## SnSSe, free-standing 2D crystal
DFT-r2SCAN results
electron affinity χ: 5.29 eV

## LaYO$_3$ [#156], ε_[1$\bar{1}$00] = -0.75%, uniaxial
DFT-PBE results
mean lateral strain ε$_{lat}$: 0.375 %

## GeZn$_2$PSb [#99], at 6 GPa
DFT-PBE results
volume strain ε$_V$: -9.989 %

## WMoSi$_4$ [#3]
DFT-PBEsol results
a-axis lattice constant: 4.581 angstrom
lattice constant b: 6.594 angstrom
lattice constant c: 7.933 angstrom
density: 8.152 g/cm3
mean NN distance: 2.557 angstrom
angle between the a and c axes of the conventional cell: 90.02 °

## hcp Co [P63/mmc], +1.2% biaxial strain in the (0001) plane
DFT-PBEsol results
cell volume per atom: 10.5 A^3/atom
observed: unstrained Co (P63/mmc): volume = 11.08 Å³/atom (diffraction)

## Co2Ni [Cm]
vdW-DF-cx results
remark: doubtful: it includes the strain energy of another functional's geometry
ΔH$_f$: 0.00 eV atom⁻¹

## TaNbV2O10 [P4], +2.25% shear strain between [100] and [001]
DFT-PBEsol results
mean NN distance: 1.738 angstrom
shortest center-to-vertex distance in the Ta coordination polyhedron: 1.834 angstrom
longest Ta bond length in the first coordination shell: 2.169 angstrom

## ScMnSe$_3$ [#12]
DFT (LDA) results
largest on-site spin moment: 3.340 μB

## NbW$_2$VSi$_5$ [#8]
DFT-PBE results
remark: doubtful: it includes the strain energy of another functional's geometry
ΔH$_f$: -0.26 eV atom⁻¹

## rock-salt ZrN
DFT (LDA) results
cell volume per atom: 11.5 A^3/atom
observed: volume = 11.99 Å³/atom (diffraction)

## cubic SrMoO3 [Pm-3m]
DFT-PBEsol results
ΔH$_f$: -2.54 eV atom⁻¹
observed: formation enthalpy = -1280 kJ/mol

## In$_2$GaAlSe$_6$ [#146], -1.5% axial strain along [11$\bar{2}$0] at fixed cross-section
PET-MAD-S 1.6 (machine-learned potential) results
elastic strain energy: 1.919 meV per atom
uniaxial stress (tension positive): -1.781 GPa

## KLiTaNbO6 [R3]
DFT-PBE results
remark: doubtful
hole effective mass m$_h$* harmonically averaged over directions: 2.068 m0

## Rh$_2$Au$_2$CSe [#99]
DFT-PBEsol results
remark: doubtful
D(E) averaged from about 0.2 eV below to about 0.2 eV above E$_F$: 0.383 states/eV per atom

## ZrPtSi$_4$ [#38], at 6 GPa
DFT-PBEsol results
D(E) averaged from about 0.2 eV below to about 0.2 eV above E$_F$: 0.453 states/eV per atom

## GaAl$_2$PAs$_2$ [#156], +1.5% isotropic strain within the (0001) plane
GW (G0W0 from PBE) results
calculated direct gap E$_g$,dir: 1.504 eV